First-principles data

rhombohedral ordered CdS$_{0.2}$Se$_{0.2}$Te$_{0.6}$ (R3m), 29% unlike-species pairs, R3m ordering | Stillinger-Weber (force field) | total energy minus that of the R3m configuration in which 14% of pairs are unlike 0.041 meV/atom
tetragonal thallium sodium sulfide Tl$_{3}$NaS$_{2}$ (P$\bar{4}$m2) | DFT (r2SCAN) | average volume per atom 30.5 Å3/atom
CaTiF6 (R-3) | DFT (LDA) (remark: doubtful: it relaxed to a cell whose proportions differ from the given one's by over 8%) | ΔE$_{f}$ -3.85 eV per atom
rhombohedral tin silicide Sn$_{4}$Si$_{3}$ (R3m) | AM05 | density of states within about 0.4 eV of the Fermi energy 0.119 states/eV per atom
trigonal SnZnSSe (P3m1) | rev-vdW-DF2 | hole effective mass (harmonic mean over directions) 0.369 m_0
L12 ScIr$_{3}$, at p = 2 GPa | BEEF-vdW | density of states within about 0.2 eV of the Fermi energy 1.051 states/eV per atom | average Fermi velocity 3.888 10⁵ m/s | arithmetic mean of the Voigt and Reuss shear moduli 114.1 GPa | VRH Young's modulus 296.0 GPa | single-crystal elastic constant C11 327.8 GPa | single-crystal elastic constant C12 202.1 GPa
cubic iron indium nitride Fe$_{7}$InN$_{2}$ (Fm$\bar{3}$m), biaxial ε$_{∥}$ = -0.75%, (001) plane | PET-OMat-S (machine-learned potential) | E$_{strain}$ 1.145 meV/atom | mean in-plane stress (negative in compression) -2.226 GPa
triclinic ordered AgSn$_{0.5}$Ge$_{0.5}$SiP$_{3}$ (P1), 57% unlike-species pairs, P1 ordering | PET-MAD-S 1.6 (machine-learned potential) | average volume per atom 21.0 Å3/atom
ZnGeO3 (P21/m) | RPA@r2SCAN | ΔE$_{f}$ -1.80 eV per atom
monoclinic Si$_{2}$C$_{3}$ (C2/m) | GLLB-SC | theoretical VBM–CBM gap 1.66 eV
wurtz-kesterite Ag$_{2}$FeSiS$_{4}$, +−+− spin arrangement | AM05 | total magnetic moment per atom 0.00 Bohr magnetons per atom
monoclinic IrSbP (P2$_{1}$/c), biaxial ε$_{∥}$ = -0.8%, (001) plane | hybrid DFT (HSE06) | CBM effective mass 1.23 m_0
trigonal BAl$_{2}$N$_{2}$As (P3m1) | DFT (r2SCAN) | density 3.979 g cm⁻³ | mean NN distance 1.827 Å | unit-cell parameter a 3.201 Å | lattice parameter c 15.78 Å | average distance from the B site to its first coordination shell 1.598 Å
rhombohedral Al$_{4}$N$_{3}$P (R3m) | DFT-PBEsol | density of states within about 0.2 eV of the Fermi energy 0.132 states/eV per atom | arithmetic mean of the Voigt and Reuss shear moduli 68.18 GPa | VRH Young's modulus 177.0 GPa | single-crystal elastic constant C11 247.8 GPa | single-crystal elastic constant C12 71.77 GPa | single-crystal elastic constant C13 87.64 GPa
MnRu2PtNi4 (P4/mmm) | PBEsol+SOC | density of states within about 0.2 eV of the Fermi energy 1.463 states/eV per atom | maximum spin magnetic moment on a single atom 2.576 μ_B | largest orbital moment magnitude on any atom 0.043 μ_B
C6H2B2Cl2Se4 (P-1), -3% biaxial strain in the (001) plane | r2SCAN+D3(BJ) | distance from Se to its farthest first-shell neighbor 1.927 Å
Co4AuGa5 (P4/mmm) | SevenNet-l3i5 (machine-learned potential) | ΔE$_{f}$ -0.24 eV per atom
Ca3Cd (Cmcm) | MACE-MPA-0 (machine-learned potential) | average volume per atom 35.9 Å3/atom
cubic magnesium telluride MgTe (Fm$\bar{3}$m), ε_[001] = +0.5%, uniaxial | hybrid DFT (HSE06) | theoretical E$_{g}$ (direct) 3.020 eV | median of the energy distribution of optical transitions 5.159 eV | E$_{strain}$ 0.165 meV/atom | uniaxial stress (tension positive) 0.412 GPa [observed: unstrained MgTe (F-43m): band gap 3.5 eV (quoted in the Experimental column of Table 1)]
trigonal intermetallic Mn$_{2}$Co$_{3}$In (P$\bar{3}$m1) | DFT-PBEsol | density 9.140 g cm⁻³ | mean NN distance 2.420 Å | unit-cell parameter a 4.082 Å | lattice parameter c 10.11 Å | average In-site bond length (8 nearest neighbors) 2.548 Å
rhombohedral intermetallic MnIr$_{2}$Sn$_{4}$ (R$\bar{3}$m), same cell size and shape as MnIr$_{2}$Al$_{4}$ | DFT (r2SCAN) | density of states within about 0.2 eV of the Fermi energy 0.234 states/eV per atom | arithmetic mean of the Voigt and Reuss shear moduli 91.57 GPa | VRH Young's modulus 255.0 GPa | single-crystal elastic constant C11 516.4 GPa | single-crystal elastic constant C12 327.8 GPa | single-crystal elastic constant C13 327.4 GPa
FeSi (P21/c), +1.6% uniaxial strain along [100] | PBEsol+SOC | total magnetic moment per atom 0.40 Bohr magnetons per atom [observed: unstrained FeSi (phase not stated): saturation moment per atom 0.1 μB (5 K, disordered alloy, per Fe atom, magnetisation measurements)]
tetragonal palladium bismuth telluride Pd$_{6}$BiTe$_{2}$ (I4mm) | PET-MAD-S 1.6 (machine-learned potential) | bulk modulus K 93 GPa
monoclinic ordered Ge$_{0.8}$Si$_{0.2}$C (Cm) | revTPSS | density of states within about 0.2 eV of the Fermi energy 0.122 states/eV per atom
orthorhombic YCu$_{2}$BiO$_{2}$Se$_{2}$ (Cmm2), at p = 15 GPa | hybrid DFT (HSE06) | theoretical E$_{g}$ (direct) 2.623 eV
monoclinic HfSnS$_{2}$Se$_{2}$ (C2/m) | hybrid DFT (HSE06) (remark: doubtful: it includes the strain energy of another functional's geometry) | ΔE$_{f}$ -0.94 eV per atom
Cu2InBO4 (I-4) | DFT (r2SCAN) | density of states within about 0.2 eV of the Fermi energy 0.461 states/eV per atom
ScCo2Ga4 (I4/mmm), at 8 GPa | DFT-PBEsol | total magnetic moment per atom 0.04 Bohr magnetons per atom
trigonal hafnium gallium arsenide Hf$_{6}$GaAs$_{2}$ (P3) | MACE-MPA-0 (machine-learned potential) | average volume per atom 19.1 Å3/atom
monoclinic As$_{2}$SSe$_{2}$ (C2/m), at p = 0.5 GPa | HSE06+D3(BJ) | CBM effective mass 0.17 m_0
cubic intermetallic USn (Pm$\bar{3}$m) | SevenNet-l3i5 (machine-learned potential) | average volume per atom 26.0 Å3/atom
tetragonal intermetallic YHf$_{4}$Mn$_{5}$ (P4/mmm) | PET-OMat-S (machine-learned potential) | frequency of the lowest Γ-point optical mode (negative values denote imaginary frequencies) 38.53 cm-1